HSE06@PBE gives BaZnO2 [P3121] a calculated energy band gap of 3.8 eV.
GW (G0W0@PBEsol) predicts that gallium aluminum nitride (GaAl2N3) [P-3m1] (+3.6% isotropic strain within the (10-10) plane) has a calculated energy band gap of 3.3 eV. As measured, GaAl2N3 (alloy, P63mc) has a band gap of 4.87 eV (film, optical transmittance and reflectance).